compound; space group; theory; result; experimental value
MgCd2Te3; Imm2; DFT-HSE06; calculated direct gap E_g^dir 2.13 eV; -
Cd2TeSe; P-4m2; r2SCAN+rVV10; calculated direct gap E_g^dir 0.92 eV; -
Ag3SbSe4; Pmn21; DFT-HSE06; calculated direct gap E_g^dir 0.87 eV; -
BaCd2O3; Imm2; DFT-HSE06; "calculated direct gap E_g^dir 2.42 eV; calculated band gap including spin-orbit coupling 1.65 eV"; -
Gd6WO12; R-3; DFT-HSE06; calculated direct gap E_g^dir 4.45 eV; -
CsNbWO6; Ima2; DFT-r2SCAN; calculated direct gap E_g^dir 3.53 eV; -
GaSi2Sb; I-42d; DFT-HSE06; calculated direct gap E_g^dir 1.01 eV; -
K5Na3Ta5Nb3O24; P1; DFT-r2SCAN; calculated direct gap E_g^dir 2.65 eV; -
CaAu2O4; I41/a; DFT-HSE06; calculated direct gap E_g^dir 3.35 eV; -
CsGaS2-mC16; C2/c; DFT-HSE06; "calculated direct gap E_g^dir 4.23 eV; theoretical density 3.41 g/cc; formation energy ΔE_cp relative to the most competing phases -47 meV atom⁻¹"; -
AgBi3O6; P2/m; DFT-HSE06; calculated direct gap E_g^dir 1.65 eV; -
Ga-jadeite (NaGaSi2O6); -; DFT-HSE06; "calculated direct gap E_g^dir 6.50 eV; calculated band gap including spin-orbit coupling 6.41 eV; theoretical density 3.86 g/cc; formation energy ΔE_cp relative to the most competing phases 11 meV atom⁻¹"; -
NaZn3V4O12; R-3; r2SCAN+U; calculated direct gap E_g^dir 0.79 eV; -
Na2LiUO4; I4/mmm; DFT-HSE06; calculated direct gap E_g^dir 3.66 eV; -
monoclinic silver(II) oxide; -; DFT-HSE06; calculated direct gap E_g^dir 1.08 eV; -
CuZn2BO4; I-42m; DFT-HSE06; "calculated direct gap E_g^dir 2.26 eV; theoretical density 5.66 g/cc; formation energy ΔE_cp relative to the most competing phases 79 meV atom⁻¹"; -
Ba2La2O5; Cmce; DFT-HSE06; "calculated direct gap E_g^dir 4.67 eV; theoretical density 6.75 g/cc; formation energy ΔE_cp relative to the most competing phases 54 meV atom⁻¹"; -
La2O2(SO4) (lanthanum oxysulfate); C2/c; r2SCANh; "calculated direct gap E_g^dir 6.63 eV; calculated band gap including spin-orbit coupling 6.41 eV; theoretical density 5.47 g/cc; formation energy ΔE_cp relative to the most competing phases -123 meV atom⁻¹"; band gap = 5.3 eV (monoclinic), density = 5.58 g/cm³ (X-ray density)
Mg2CdZn2Se5; C2; DFT-HSE06; calculated direct gap E_g^dir 2.66 eV; -
InAlO3; P63/mmc; DFT-HSE06; "calculated direct gap E_g^dir 4.39 eV; calculated band gap including spin-orbit coupling 4.06 eV"; -
CuNiF6; R-3; DFT-HSE06; calculated direct gap E_g^dir 1.66 eV; -
AgZn2BO4; I-42m; DFT-r2SCAN; calculated direct gap E_g^dir 1.84 eV; -
K2Ga4O7; P-31m; PBE0; "calculated direct gap E_g^dir 5.63 eV; calculated band gap including spin-orbit coupling 5.59 eV; theoretical density 5.03 g/cc; formation energy ΔE_cp relative to the most competing phases 15 meV atom⁻¹"; -
delafossite AgFeO2; R-3m; r2SCAN+U+rVV10; calculated direct gap E_g^dir 1.80 eV; optical gap = 1.82 eV (3-layer polytype, powder, diffuse reflectance)